First-principles data

[revPBE] MnNaAs (No. 129): net magnetization = 0.0 μ_B/atom
[PBE+D3(BJ)] ZrSnS2Se2 (P3m1): V/N = 24 A^3/atom
[DFT (PBE)] PbSiO4 (F-43m): V/N = 25 A^3/atom
[PBE+D3(BJ)] ordered Ge₀.₂₅Si₀.₇₅O₂ (No. 5): electron band mass = 0.61 m0
[GW (G0W0@PBE)] Tl3AsS3 (R3m), +2% biaxial strain in the (11-20) plane, other dimensions held: calculated lowest direct bandgap = 1.538 eV
[optB88-vdW] NiPdCo₂ (No. 11) (remark: doubtful: it includes the strain energy of another functional's geometry): E_f = 0.1 eV per atom
[EAM (force field)] beta1-AlCu₃, at a pressure of 12 GPa: V/N = 12 A^3/atom
[DFT (PBE)] AlVHfC (No. 187), P3m1 site ordering, fraction of unlike pairs = 0%: DOS within ~0.4 eV of EF = 0.502 states/eV per atom, relative energy vs. the P3̄m1 ordering with 0% heteroatomic pairs = 5.635 meV/atom
[revPBE] NbP (I41md) (remark: without LO-TO splitting): highest phonon wavenumber at q = 0 (without LO–TO splitting) = 378 cm-1; vs observed: highest zone-centre phonon 389.2 cm⁻¹ (non-centrosymmetric body-centred tetragonal (NbAs type), single crystal, 300 K, polarized micro-Raman)
[r2SCAN meta-GGA] Cu₄CoIrMoW (No. 38), ε_biax = -1% in the (001) plane: longest Mo–neighbour distance in the first coordination sphere = 2.765 Å, lattice strain Δd/d0 of the (001) planes = 1.346 %
[EAM (force field)] Pt₃Ta (No. 59), (001) plane strained biaxially by -3%, remaining dimensions unchanged: energy relative to the unstrained structure = 45.92 meV/atom, mean in-plane stress σ∥ (positive = tensile) = -16.51 GPa
[DFT-LDA] GaB₂Al₃P₆ (No. 157): calculated lowest direct bandgap = 1.325 eV
[DFT (PBEsol)] Al₂RuLa₃O₉ (No. 65): calculated density = 7.096 g cm⁻³, mean NN distance = 2.035 Å, a-axis length = 5.406 Å, b lattice parameter = 16.36 Å, c-axis lattice parameter = 3.787 Å, average nearest-neighbor distance at the 6-coordinate Ru site = 1.971 Å
[DFT (PBEsol)] ordered Mg₀.₄Zn₀.₆O (No. 44): electron band mass = 0.24 m0
[PET-OMAD-S (machine-learned potential)] MoZrC₂ (No. 123), ε_biax = +1.5% in the (001) plane: V/N = 12 A^3/atom
[DFT (PBE)] Hg₂MgN₂ (No. 164): a-axis length = 3.434 Å, c-axis lattice parameter = 7.192 Å, calculated density = 10.25 g cm⁻³, mean NN distance = 2.323 Å, minimum distance from Hg to any other atom = 2.384 Å